Calculated properties

## TiRhCu in C2/c, #15
DFT (PBEsol) results
remark: without LO-TO splitting
maximum zone-center phonon frequency (no LO-TO splitting): 288 1/cm

## LaAuZn2Ga in I4mm
BLYP results
calculated VBM–CBM gap: 0.00 eV

## Pt3Pd3Ge2Si in P-6
MS-PBEl results
electronic DOS in a window of about ±0.2 eV centered on the Fermi energy: 0.191 states/eV per atom

## Cu3Au-type PtNi₃, (001) plane strained biaxially by +1.5%, remaining dimensions unchanged
PET-OMat-S (machine-learned potential) results
lowest ω_opt(Γ) (< 0 if imaginary): 139.9 1/cm

## LaVO₄ (lanthanum orthovanadate) in I4₁/a, #88, initial space group C2/c
vdW-DF2 results
atomic volume: 14.5 Å^3/atom
experiment: LaVO4 (P21/c): volume 13.91 Å³/atom (diffraction)

## Cd₄Te₃Se in P4̄3m, #215
PET-OMat-S (machine-learned potential) results
energy of mixing ΔE_mix (reference states: CdTe and CdSe, both in space group F4̄3m): 8.722 meV/atom

## La₆N₂Se₃S in C2, #5
r2SCAN+D4+SOC results
electronic DOS in a window of about ±0.4 eV centered on the Fermi energy: 0.426 states/eV per atom

## HgMg₃S₄ in R3m, #160
PET-MAD-S 1.6+D3(BJ) (machine-learned potential) results
remark: without LO-TO splitting
maximum zone-center phonon frequency (no LO-TO splitting): 402 1/cm

## Ruddlesden-Popper Ba2SnO4 in I4/mmm, -0.8% biaxial strain in the (001) plane
hybrid DFT (HSE06) results
calculated minimum direct energy gap: 4.781 eV

## NbNiSi2 in P4/nmm
HSE12s results
remark: doubtful; without LO-TO splitting
maximum zone-center phonon frequency (no LO-TO splitting): 392 1/cm

## TiPt₂S₂Se₄ in P3m1, #156, at p = 1 GPa
BEEF-vdW results
remark: doubtful: so small a gap may close between the k-points
calculated VBM–CBM gap: 0.08 eV

## CuPO₄ in I4̄, #82
hybrid DFT (HSE06) results
calculated VBM–CBM gap: 1.68 eV

## SrMgSb in I4/mmm, at 4 GPa
DFT (PBEsol) results
remark: without LO-TO splitting
maximum zone-center phonon frequency (no LO-TO splitting): 252 1/cm

## SrLa₂Te₂F₄ in I4/mmm, #139
BLYP results
atomic volume: 22.7 Å^3/atom

## CaYAgGa in F-43m
DFT (LDA) results
calculated VBM–CBM gap: 0.00 eV

## InGa2Al3As4Sb2 in Cm, -1.5% uniaxial strain along [100]
hybrid DFT (HSE06) results
calculated VBM–CBM gap: 0.87 eV

## LiCaBO₃ (lithium calcium borate) in P1̄, #2
optPBE-vdW results
average electron effective mass: 0.59 m₀

## Sn₃SiGe₄ in Cm, #8, at p = 0.5 GPa
PET-OMAD-S (machine-learned potential) results
atomic volume: 26.4 Å^3/atom

## RbCuS in I4/mmm, #139, initial space group I4/mmm
r2SCANh results
calculated VBM–CBM gap: 2.51 eV

## Ti₂WNbRu₄ in P4/mmm, #123
DFT (PBEsol) results
lowest ω_opt(Γ) (< 0 if imaginary): -43.58 1/cm

## Al₄BP₄Sb in R3m, #160, at p = 3 GPa
LAK results
electronic DOS in a window of about ±0.2 eV centered on the Fermi energy: 0.082 states/eV per atom

## ScNi₂P₂ in P3̄m1, #164
DFT (PBEsol) results
resistivity ρ at 300 K: 24.6 μΩ·cm

## PoTe₃Se₈ in P2/m, #10
r2SCAN+D3(BJ) results
formation energy per atom: -0.03 eV atom⁻¹

## HfTiCo₂W₂ in Imm2, #44
DFT (r2SCAN) results
electronic DOS in a window of about ±0.2 eV centered on the Fermi energy: 1.128 states/eV per atom

## YScIn2N4 in P4/mmm, +3.6% biaxial strain in the (001) plane
MS-PBEl results
atomic volume: 13.8 Å^3/atom

## Al₂CO (aluminium monoxycarbide) in R3̄m, #166
DFT (PBEsol) results
remark: doubtful
low-frequency dielectric constant: 15.1

## SeO₃ (selenium(VI) oxide) in R3̄c, #167
DFT (PBEsol) results
direction-averaged lattice contribution to the thermal conductivity at room temperature: 30.15 W/m-K
lattice thermal conductivity perpendicular to the c axis at room temperature: 24.80 W/m-K
κL,c(300 K): 40.85 W/m-K
directionally averaged lattice thermal conductivity at room temperature without isotope scattering: 30.83 W/m-K

## Zr₄Al in I4/m, #87
optB88-vdW results
electronic DOS in a window of about ±0.4 eV centered on the Fermi energy: 1.174 states/eV per atom

## WRh₂Cu in I4/mmm, #139
PET-OMat-S (machine-learned potential) results
C44: 136.3 GPa
νH: 0.312
polycrystalline P-wave velocity: 5.390 km s⁻¹
shear sound speed (polycrystalline): 2.819 km s⁻¹
ΘD (elastic): 390.2 K

## Ti2Ta in Cmcm, on the lattice of Ti2V
hybrid DFT (HSE06) results
remark: doubtful: the k-mesh, or the interpolation on it, may be too coarse
electronic DOS in a window of about ±0.2 eV centered on the Fermi energy: 0.704 states/eV per atom

## Y₃AuAg₂ in P3̄m1, #164
hybrid DFT (HSE06) results
formation energy per atom: -0.54 eV atom⁻¹

## Hf₂CSi in Pmn2₁, #31
PET-OMat-S (machine-learned potential) results
bulk modulus B: 129 GPa